Calculated properties

As measured, unstrained Ti2N (P42/mnm) has a density of 4.913 g/cm³ (X-ray density). As measured, unstrained Ti2N (δ', I41/amd) has a = 4.14, c = 8.805 Å (298 K, nominal composition, outside single-phase range). With PBEsol, we obtain for delta′-Ti2N (I41/amd) (-1% biaxial strain in the (001) plane) a lattice constant a of 4.067 Å, a lattice constant c of 8.825 Å, a density of 4.994 g/cm³, a mean distance to the nearest neighbour of 2.039 Å, a shortest distance from Ti to its first shell of neighbours of 2.039 Å and a longest distance from Ti to its first shell of neighbours of 2.040 Å.

With PBEsol, we obtain for Cr2Cu3Ir3 (P-4m2) (at a pressure of 15 GPa) a lattice constant a of 3.624 Å, a lattice constant c of 7.314 Å, a density of 15.06 g/cm³, a mean distance to the nearest neighbour of 2.538 Å and a mean distance from the Cr site to its 12 nearest neighbours of 2.571 Å.

Calculations on ordered In0.5Al0.5Sb (P3m1) (+1.2% (0001) biaxial strain) with PBE yield a lattice constant a of 4.586 Å, a lattice constant c of 7.427 Å, a density of 4.730 g/cm³, a mean distance to the nearest neighbour of 2.756 Å, a shortest distance from Al to its first shell of neighbours of 2.707 Å and a longest distance from Al to its first shell of neighbours of 2.771 Å.

With PBE+U, we obtain for LiZnNiF6 (P-31c) a lattice constant a of 5.020 Å and a lattice constant c of 8.981 Å.

Calculations on Cs2Zn3N2Se (P6/mmm) (at 4.5 GPa) with PBE yield a lattice constant a of 6.194 Å, a lattice constant c of 6.351 Å, a density of 4.478 g/cm³, a mean distance to the nearest neighbour of 2.358 Å, a shortest distance from N to its first shell of neighbours of 1.788 Å and a longest distance from N to its first shell of neighbours of 1.788 Å.

Calculations on ordered Ge0.5Si0.5O2 (C2) with PBE yield a lattice constant a of 9.042 Å, a lattice constant b of 5.043 Å, a lattice constant c of 9.068 Å, a density of 2.861 g/cm³, a mean distance to the nearest neighbour of 1.678 Å and a β of the conventional cell of 112.4 °.

Calculations on HgMg2STe3Zn (Pmm2) (-1% (001) biaxial strain) with r2SCAN yield a lattice constant a of 4.331 Å, a lattice constant b of 8.848 Å, a lattice constant c of 6.182 Å, a density of 5.114 g/cm³, a mean distance to the nearest neighbour of 2.590 Å and a shortest distance from Zn to its first shell of neighbours of 2.489 Å.

Measurements on unstrained LuNi2B2C (I4/mmm) find a = 3.463 Å (298 K). Calculations on LuNi2B2C (I4/mmm) (+1.2% biaxial strain in the (110) plane) with PBEsol yield a lattice constant a of 3.441 Å, a lattice constant c of 10.60 Å, a density of 8.631 g/cm³, a mean distance to the nearest neighbour of 1.841 Å, a shortest distance from C to its first shell of neighbours of 1.498 Å and a longest distance from C to its first shell of neighbours of 1.498 Å.

As measured, YCr6Ge6 (P6/mmm) has a = 5.169, c = 8.279 Å (HfFe6Ge6-type, powder X-ray diffraction). With PBEsol, we obtain for YCr6Ge6 (P6/mmm) a lattice constant a of 5.039 Å, a lattice constant c of 8.223 Å, a density of 7.684 g/cm³, a mean distance to the nearest neighbour of 2.545 Å, a shortest distance from Ge to its first shell of neighbours of 2.516 Å and a longest distance from Ge to its first shell of neighbours of 3.173 Å.

With rev-vdW-DF2, we obtain for BiCrS2Br2 (Pmm2) a lattice constant a of 3.752 Å, a lattice constant b of 5.173 Å, a lattice constant c of 8.258 Å, a density of 5.024 g/cm³, a mean distance to the nearest neighbour of 2.595 Å and a shortest distance from Br to its first shell of neighbours of 2.538 Å.

With PBEsol, we obtain for NbCoPb (F-43m) a lattice constant a of 5.977 Å, a density of 11.17 g/cm³, a mean distance to the nearest neighbour of 2.588 Å, a shortest distance from Nb to its first shell of neighbours of 2.588 Å and a longest distance from Nb to its first shell of neighbours of 2.588 Å.

With PBE+U, we obtain for Sr2LaNi3O7 (Pmm2) a lattice constant a of 3.957 Å, a lattice constant b of 11.54 Å and a lattice constant c of 3.883 Å.